Calculated properties

rock-salt CdTe (space group Fm-3m) / PET-OMAD-S (machine-learned potential) / bulk modulus: 49 GPa; vs expt.: bulk modulus = 68.7 GPa (6-coordinate, high-pressure phase)
Ca2N (space group R-3m) / PBE / bulk modulus: 35 GPa; vs expt.: bulk modulus = 45 GPa (synchrotron powder XRD in a diamond-anvil cell at room temperature)
wurtzite GaN (space group P63mc), -0.8% biaxial strain in the (11-20) plane / PBEsol / bulk modulus: 199 GPa; vs expt.: unstrained GaN (wurtzite, P63mc): bulk modulus = 195 GPa
InB2P2As (space group P3m1) / PBEsol / bulk modulus: 95 GPa
zincblende MgTe / PET-OMAD-S (machine-learned potential) / bulk modulus: 40 GPa
HfNbSi2 (space group P4/mmm) / PBEsol / bulk modulus: 141 GPa
InGaSbP3 (space group P3m1) / PET-OMAD-S (machine-learned potential) / bulk modulus: 52 GPa
Pd (space group Fm-3m) / PBEsol / bulk modulus: 204 GPa; vs expt.: bulk modulus = 180.8 GPa (300 K)
NiSb (space group P6_3/mmc), lattice fixed to that of NiAs / PBEsol / bulk modulus: 308 GPa
Pb2CdTe3 (space group P-3m1) / PBEsol / bulk modulus: 48 GPa
orthorhombic CaCl2 (space group Pnnm) / PBEsol / bulk modulus: 20 GPa
B1 LiCl / PBEsol / bulk modulus: 35 GPa; vs expt.: bulk modulus = 29.68 GPa (298 K, isothermal)
cubic SrF2 (space group Fm-3m) / PBEsol / bulk modulus: 73 GPa; vs expt.: bulk modulus = 74 GPa
Ba3PbSe4 (space group Pm-3m) / PET-OMAD-S (machine-learned potential) / bulk modulus: 40 GPa
ZrScRu2 (space group P4/mmm) / PBEsol / bulk modulus: 182 GPa
AlB3P4 (space group P-43m) / PBEsol / bulk modulus: 136 GPa